DFT results

Q: What does GAM give for AgPd₆Pt [Fm-3m, no. 225]?
A: The volume per atom is 16.3 A^3/atom.

Q: What does BEEF-vdW give for CGe₄Sn₃ [P3m1, no. 156] (P = 6 GPa)?
A: The volume per atom is 23.2 A^3/atom.

Q: What does r²SCAN give for In₂S₄Sc [Imma, no. 74]?
A: The volume per atom is 23.3 A^3/atom.

Task: estimate the PBEsol result for Cr₈HfTa₃ [P-4m2, no. 115].
Answer: volume per atom 13.6 A^3/atom

Q: What does PBEsol give for Ga₂MgZr [P4/mmm, no. 123]?
A: The volume per atom is 17.5 A^3/atom.

Task: estimate the r²SCAN result for GaInP₂ [Cmmm, no. 65] (P = 1.5 GPa).
Answer: volume per atom 23.7 A^3/atom

Task: estimate the HSE06 result for AgCuIn₂SSeTe₂ [P1, no. 1].
Answer: volume per atom 28.4 A^3/atom

Task: estimate the MACE-MPA-0 (machine-learned potential) result for orthorhombic beta-lithium aluminate.
Answer: volume per atom 10.5 A^3/atom
Measurements on LiAlO2 (P41212) find a volume of 10.52 Å³/atom (diffraction).

Q: What does SevenNet-0 (machine-learned potential) give for B₄YZr [Immm, no. 71]?
A: The volume per atom is 11.1 A^3/atom.

Task: estimate the PBEsol result for AsGa₆N₅ [P31m, no. 157].
Answer: volume per atom 12.8 A^3/atom

Q: What does revPBE0 give for Al₂KNaPo₃Te [C2, no. 5]?
A: The volume per atom is 33.9 A^3/atom.

Task: estimate the rev-vdW-DF2 result for SrAu2Te2 [P-3m1].
Answer: volume per atom 29.8 A^3/atom

Q: What does HSE06 give for AlCuMg [Imma, no. 74]?
A: The volume per atom is 15.9 A^3/atom.

Task: estimate the PET-OMat-S (machine-learned potential) result for Ag₃Mg₂Sc₂Zn [P-4m2, no. 115].
Answer: volume per atom 19.0 A^3/atom

Q: What does PBEsol give for AsKNa₂ [Fm-3m, no. 225]?
A: The volume per atom is 24.6 A^3/atom.

Task: estimate the PBEsol result for Cs₅F₂H₃ [C2/m, no. 12] (biaxially strained by +1.2% in the (001) plane).
Answer: volume per atom 29.0 A^3/atom

Task: estimate the rev-vdW-DF2 result for Pb₃S₂Se₄Sn₃ [P-3m1, no. 164] (+2.25% [1-100] uniaxial strain).
Answer: volume per atom 28.5 A^3/atom

Q: What does MACE-MPA-0 (machine-learned potential) give for CO₄Si [P1, no. 1]?
A: The volume per atom is 12.5 A^3/atom.

Q: What does PET-MAD-S 1.6 (machine-learned potential) give for CuKS [Cmcm, no. 63]?
A: The volume per atom is 21.5 A^3/atom.

Q: What does r2SCAN+D3(BJ)-ATM give for BaTl2Te4 [P4/nbm]?
A: The volume per atom is 38.2 A^3/atom.

Q: What does r²SCAN give for Hf₃Mn₂Pd [P4/mmm, no. 123]?
A: The volume per atom is 16.3 A^3/atom.

Task: estimate the vdW-DF3-opt1 result for CaGeZn [P6₃/mmc, no. 194].
Answer: volume per atom 20.7 A^3/atom

Task: estimate the HSE06+D3(BJ) result for Cu3AuF8 [C2/m] (remark: not the ground state).
Answer: volume per atom 12.7 A^3/atom

Task: estimate the SevenNet-l3i5 (machine-learned potential) result for N₆Nb₅V [R32, no. 155].
Answer: volume per atom 10.9 A^3/atom